MACE-MPA-0 (machine-learned potential) predicts that C₆Si₅Sn (#156) has a C44 of 107.2 GPa.

PW91 gives LaN (#225) (in the unit cell of LaO) a C44 of 68.77 GPa, a Poisson's ratio (Hill) of 0.293, a longitudinal sound velocity vl (polycrystalline) of 6.047 km/s, a transverse elastic wave velocity in the polycrystal of 3.272 km/s and an elastic Debye temperature θD of 420.2 K. Measurements on unstrained LaN (B1, Fm-3m) find a Debye temperature of 300 K (calorimetric, computed per mole of metal atoms only, low-temperature specific heat).

PET-OMat-S (machine-learned potential) gives Bi₂FeO₆Sc (#146) a C44 of 45.10 GPa, a Poisson's ratio (Hill) of 0.297, a longitudinal sound velocity vl (polycrystalline) of 4.705 km/s, a transverse elastic wave velocity in the polycrystal of 2.527 km/s and an elastic Debye temperature θD of 353.2 K.

PET-OMat-S (machine-learned potential) predicts that TiWZn₆ (#123) has a C44 of 88.00 GPa.

MACE-MPA-0 (machine-learned potential) predicts that Al₅Cr (#182) has a C44 of 52.73 GPa, a Poisson's ratio (Hill) of 0.253, a longitudinal sound velocity vl (polycrystalline) of 6.598 km/s, a transverse elastic wave velocity in the polycrystal of 3.793 km/s and an elastic Debye temperature θD of 512.4 K.

SevenNet-l3i5 (machine-learned potential) predicts that FeLa₂O₆Ti (#123) has a C44 of 49.40 GPa.

PET-MAD-S 1.6+D3(BJ) (machine-learned potential) gives GaKSTe (#160) a C44 of 18.63 GPa.

PET-MAD-S 1.6 (machine-learned potential) predicts that GeMgN₂ (#156) has a C44 of 66.61 GPa, a Poisson's ratio (Hill) of 0.245, a longitudinal sound velocity vl (polycrystalline) of 7.569 km/s, a transverse elastic wave velocity in the polycrystal of 4.396 km/s and an elastic Debye temperature θD of 635.1 K.

PET-OMat-S (machine-learned potential) predicts that AsGaInN (#160) has a C44 of 26.00 GPa.

LDA gives S₄WZr (#187) a C44 of 10.87 GPa.

PBE+D3(BJ) predicts that antifluorite Li₂O has a C44 of 68.39 GPa, a Poisson's ratio (Hill) of 0.166, a longitudinal sound velocity vl (polycrystalline) of 9.586 km/s, a transverse elastic wave velocity in the polycrystal of 6.066 km/s and an elastic Debye temperature θD of 1005 K. As measured, Li2O (Fm-3m) has a C44 of 59 GPa (300 K, inelastic neutron scattering).

MACE-MPA-0 (machine-learned potential) predicts that H₄K₂Pt (#139) has a C44 of 8.40 GPa, a Poisson's ratio (Hill) of 0.305, a longitudinal sound velocity vl (polycrystalline) of 3.050 km/s, a transverse elastic wave velocity in the polycrystal of 1.614 km/s and an elastic Debye temperature θD of 202.3 K.